First-principles data

We ran DFT (r2SCAN) on tetragonal SiC (P-4m2) (-0.5% biaxial strain in the (001) plane) and found that its atomic volume is 10.5 Å^3/atom. In experiments on unstrained SiC (R3m), the volume is 10.33 Å³/atom (diffraction).

We ran DFT-PBEsol on AuAgIn2 (P3m1) (at 1 GPa) (remark: doubtful) and found that its Fermi velocity averaged over the Fermi surface is 9.562 10⁵ m/s.